Formula & Space group & Case & observed & Theory & Remark & Result \\
\hline
Ti$_{4}$Co$_{3}$Cu & Pmmm & +1.5% shear, axes [100] and [010] & - & PET-OMat-S (machine-learned potential) & - & energy relative to the unstrained structure 0.588 meV atom⁻¹; shear component of the stress tensor 0.927 GPa \\
RuPtGa$_{2}$ & P4/mmm & - & - & HSE & - & Debye temperature (elastic) 344.8 K \\
beryllium selenide (BeSe) & P-3m1 & - & BeSe (F-43m): band gap 4.0 eV & M11 & - & computed bandgap energy 8.11 eV \\
Al$_{2}$B$_{3}$N$_{4}$P & Imm2 & - & - & r²SCAN & doubtful & electron band mass 0.50 m_0 \\
lanthanum niobate (LaNbO$_{4}$) & P2/c & constrained to the LuNbO$_{4}$ lattice & unstrained LaNbO4 (C2/c): refractive index 2.2 (at 589 nm, greatest principal value) & r2SCAN+D3(BJ)-ATM & - & lowest zone-center optical phonon frequency (negative if imaginary) 96.19 cm^-1; mean high-frequency relative permittivity 4.913; zero-frequency electronic refractive index (directional average) 2.216 \\
Ti$_{3}$VC$_{2}$Ga$_{2}$ & P3m1 & - & - & HSE & without LO-TO splitting & highest phonon wavenumber at q = 0 (without LO–TO splitting) 685 cm^-1 \\
CdZn2Te3 & Cm & - & - & HSE & - & computed bandgap energy 2.02 eV \\
Co3In2B2 & Cmmm & - & - & PET-OMat-S (machine-learned potential) & without LO-TO splitting & highest phonon wavenumber at q = 0 (without LO–TO splitting) 828 cm^-1 \\
CuIrS2 & R-3m & - & - & GGA-PBEsol & - & lowest zone-center optical phonon frequency (negative if imaginary) 97.26 cm^-1 \\
ZrV$_{5}$Sn$_{2}$ & P-4m2 & - & - & GGA-PBEsol & - & computed bandgap energy 0.00 eV \\
MgAg$_{2}$SiTe$_{4}$ & I-42m & ε$_{biax}$ = -1% in the (100) plane & - & r²SCAN & - & lowest zone-center optical phonon frequency (negative if imaginary) 32.62 cm^-1 \\
CaCu4Zn2 & I4/mmm & - & - & N12 & - & DOS within ~0.2 eV of E$_{F}$ 0.356 states/eV per atom \\
Li2MgI4 & C2/m & - & - & GGA-PBEsol & - & hole effective mass m$_{h}$* harmonically averaged over directions 0.676 m_0; shear modulus (VRH average) 6.67 GPa; E$_{VRH}$ 17.37 GPa; Poisson's ratio (Voigt–Reuss–Hill average) 0.303; longitudinal sound velocity v$_{l}$ (polycrystalline) 2.415 km s⁻¹ \\
ε-indium(III) sulfide & - & ε$_{biax}$ = -3% in the (11-20) plane & - & GGA-PBEsol & - & energy relative to the unstrained structure 14.32 meV atom⁻¹; ⟨σ$_{∥}$⟩ (tension positive) -3.572 GPa \\
trigonal Re$_2$STe$_3$ & P-3m1, #164 & - & - & rVV10 & without LO-TO splitting & highest phonon wavenumber at q = 0 (without LO–TO splitting) 336 cm^-1 \\
HfSnS$_{4}$ & C2/m & - & - & r2SCAN+D3(BJ) & without LO-TO splitting & highest phonon wavenumber at q = 0 (without LO–TO splitting) 337 cm^-1 \\
SrZrTeO$_{6}$ & P312 & - & - & GW (G0W0 from PBEsol) & - & computed E$_{g}$ (direct) 5.019 eV \\
S & C2221 & - & S (octahedral (orthorhombic), Fddd): density 2.07 g/cm³ (273 K) & r2SCAN+D3(BJ) & - & length of lattice vector a 5.243 Å; b-axis length 7.918 Å; unit-cell parameter c 4.772 Å; mass per unit volume 2.150 g/cc; average nearest-neighbor distance 1.977 Å \\
TiIrRhIn & I-4m2 & - & - & PBEsol+DMFT & - & maximum long-time d-shell magnetic moment in the paramagnetic phase 0.090 μB; maximum short-time (τ = 0) d-shell moment 1.520 μB; quasiparticle mass enhancement 1.101 \\
cubic double perovskite barium zinc tungstate & - & ε$_{biax}$ = +2.4% in the (110) plane & unstrained Ba2ZnWO6 (Fm-3m): volume 13.37 Å³/atom (diffraction) & GGA-PBEsol & - & cell volume per atom 13.6 Å^3/atom \\
Sr$_{2}$Ni$_{2}$Si$_{5}$Ge & Amm2 & at 6 GPa & - & HSE & - & computed bandgap energy 0.00 eV \\
Na$_{3}$LiSr$_{2}$Se$_{4}$ & Cm & - & - & GGA-PBEsol & - & longitudinal sound velocity v$_{l}$ (polycrystalline) 4.005 km s⁻¹; polycrystalline shear wave velocity 2.296 km s⁻¹; Debye temperature (elastic) 255.6 K \\
Ti3ReNi2 & P4/mmm & - & - & GGA-PBEsol & - & incompressibility 191 GPa \\
AlBNP & P3m1 & ε$_{biax}$ = +0.75% in the (0001) plane & - & vdW-DF3-opt2 & - & energy relative to the unstrained structure 1.683 meV atom⁻¹; ⟨σ$_{∥}$⟩ (tension positive) 3.141 GPa \\